Within PBEsol+SOC, a nanosheet of Nb2CS2 is found to have an E_vac − EF of 5.60 eV.

A film, in (110) orientation, of cupric selenide (thickness t ≈ 8 Å) was studied in DFT-PBEsol, where its E_vac − EF equals 5.59 eV.

Within DFT-PBEsol, a (11-20)-oriented ordered AlSb0.5P0.5 surface (R3m, No. 160) (6.2 Å thick) is found to have an E_vac − EF of 5.15 eV.

a (11-20)-oriented ordered MnSe0.5Te0.5 surface (R3m, No. 160) (6.3 Å thick) was studied in DFT-PBEsol (remark: not the ground state), where its E_vac − EF equals 4.99 eV.

a (001)-oriented FeB-type zirconium monosilicide surface (7.9 Å thick) was studied in DFT-r2SCAN, where its E_vac − EF equals 3.92 eV.

Within PBE+D3(BJ), the (10-10) surface of BaCu (P63/mmc) (3.9 Å film) is found to have an E_vac − EF of 2.63 eV. Experimentally, BaCu (P63/mmc) has a work function of 2.5 eV.

The (11-20) surface of PtCoO2 (R-3m) (5.6 Å film) was studied in DFT-r2SCAN, where its E_vac − EF equals 5.06 eV.

a (100)-oriented WGeSi surface (Cmmm, No. 65) (9.3 Å thick) was studied in DFT-PBE, where its E_vac − EF equals 4.42 eV.

A (110) film of Fe3Al (about 8 Å thick, with Li for the outermost Fe) was studied in DFT-PBEsol, where its E_vac − EF equals 3.52 eV.

a (110)-oriented B2 MgY surface (Pm-3m, No. 221) (10.8 Å thick) was studied in DFT-PBE, where its E_vac − EF equals 3.57 eV.

Within r2SCAN+rVV10, a film, in (0001) orientation, of lanthanum trialuminide (thickness t ≈ 9 Å) is found to have an E_vac − EF of 3.28 eV.

The (11-20) surface of AgBiPI (R3m) (6.1 Å film) was studied in PBEsol+D3(BJ), where its E_vac − EF equals 4.04 eV.